Calculations on In₂MgZnSi₂N₆ (#1) (1 + 1 superlattice) with PET-OMat-S+D3(BJ) (machine-learned potential) yield a heat of formation of -0.75 eV per atom. Calculations on TiVGe₂Si₂ (#22) (1 + 1 superlattice) with optB88-vdW (remark: doubtful: it includes the strain energy of another functional's geometry) yield a heat of formation of -0.27 eV per atom. Calculations on TaNbMo₂As₄ (#6) (1 + 1 superlattice) with GGA-PBEsol (remark: doubtful: it includes the strain energy of another functional's geometry) yield a heat of formation of -0.42 eV per atom. When YOCl (P4/nmm) is measured, the formation enthalpy is -1005 kJ/mol (powder, 298 K, solution calorimetry in 4 N HCl). Calculations on YOCl (#129) with GGA-PBE (remark: doubtful: it includes the strain energy of another functional's geometry) yield a heat of formation of -3.06 eV per atom. With GGA-PBEsol, we obtain for MnFe₃Pt₂Ni₂ (#38) a heat of formation of -0.08 eV per atom. With GGA-PBEsol, we obtain for InGaAlAs₃ (#7) (2 + 2 superlattice) a heat of formation of -0.30 eV per atom. When TiCo2Sn (Fm-3m) is measured, the formation enthalpy is -154 kJ/mol, or -0.398 eV/atom (powder, 298 K, high-temperature direct synthesis calorimetry). Calculations on Heusler TiCo₂Sn (#225) with LDA (remark: doubtful: it includes the strain energy of another functional's geometry) yield a heat of formation of -0.42 eV per atom. With PET-OMat-S (machine-learned potential), we obtain for Mg4ZnCdAs4 (P-4m2) (1 + 1 superlattice) a heat of formation of -0.38 eV per atom. Calculations on Cs₄LiAgBi₂ (#12) (1 + 1 superlattice) with PBE+D3 (remark: doubtful: it includes the strain energy of another functional's geometry) yield a heat of formation of -0.38 eV per atom. Calculations on AgAuPdSn (#31) with GGA-PBEsol yield a heat of formation of -0.24 eV per atom. With GGA-PBEsol, we obtain for Cd₂MgZnO₄ (#115) (1 + 1 superlattice) a heat of formation of -1.51 eV per atom. Calculations on H2CaCdO2Cl2 (P3m1) (3 + 3 superlattice) with SevenNet-0 (machine-learned potential) yield a heat of formation of -1.68 eV per atom. With GGA-PBEsol, we obtain for Zr₃Nb₃Hg₂ (#155) (1 + 1 superlattice) a heat of formation of -0.09 eV per atom. Calculations on ZrNbCN (#25) (4 + 4 superlattice) with GGA-PBE yield a heat of formation of -1.08 eV per atom. With r²SCAN+D3(BJ), we obtain for In₃GaSe₂S₂ (#156) a heat of formation of -0.70 eV per atom. With GGA-PBEsol, we obtain for PtAgCu₂ (#123) a heat of formation of -0.05 eV per atom. Calculations on a 2D sheet of Sb₂Te₃ with r²SCAN (remark: doubtful: it includes the strain energy of another functional's geometry) yield a heat of formation of -0.11 eV per atom. With GGA-PBEsol, we obtain for Ni₂BC (#51) (1 + 1 superlattice) a heat of formation of 0.24 eV per atom. With PBE+D3(BJ), we obtain for a 2D sheet of ZrTe₂ a heat of formation of -0.73 eV per atom. With LDA, we obtain for SnGe₃Se₂S₂ (#6) (1 + 1 superlattice) (remark: doubtful: it includes the strain energy of another functional's geometry) a heat of formation of -0.32 eV per atom. With GGA-PBEsol, we obtain for WMo₂ (#69) a heat of formation of 0.00 eV per atom. Calculations on ordered MgTe₀.₅Se₀.₅ (#129) (4 + 4 superlattice) with SevenNet-l3i5 (machine-learned potential) yield a heat of formation of -0.99 eV per atom. With PBE+D3(BJ), we obtain for PtPdTe₂Se₂ (#6) a heat of formation of -0.36 eV per atom. With GGA-PBE, we obtain for LuYO₃ (#156) a heat of formation of -3.58 eV per atom. Calculations on Ti₂TaNbSi₂Ge₂ (#25) (1 + 1 superlattice) with PET-OMat-S (machine-learned potential) yield a heat of formation of -0.34 eV per atom. Calculations on TaSnC2 (P3m1) (4 + 4 superlattice) with GGA-PBEsol yield a heat of formation of 0.42 eV per atom. With GGA-PBE, we obtain for BaSrPt₂Al₂ (#25) (1 + 1 superlattice) (remark: doubtful: it includes the strain energy of another functional's geometry) a heat of formation of -0.73 eV per atom. With LDA, we obtain for a sheet of Pt3Se4Te2 (remark: doubtful: it includes the strain energy of another functional's geometry) a heat of formation of -0.25 eV per atom. With GGA-PBE, we obtain for HfMgZn4 (F-43m) (1 + 1 superlattice) a heat of formation of -0.07 eV per atom. With GGA-PBEsol, we obtain for BaSrZrTiO₆ (#25) (2 + 2 superlattice) a heat of formation of -3.28 eV per atom. Experiment gives InI (Cmcm) a formation enthalpy of -116.3 kJ/mol, or -0.6027 eV/atom (298 K). With LDA, we obtain for InI (#63) (remark: doubtful: it includes the strain energy of another functional's geometry) a heat of formation of -0.69 eV per atom. Calculations on KLiClI (#160) with PBE+D3 yield a heat of formation of -1.84 eV per atom.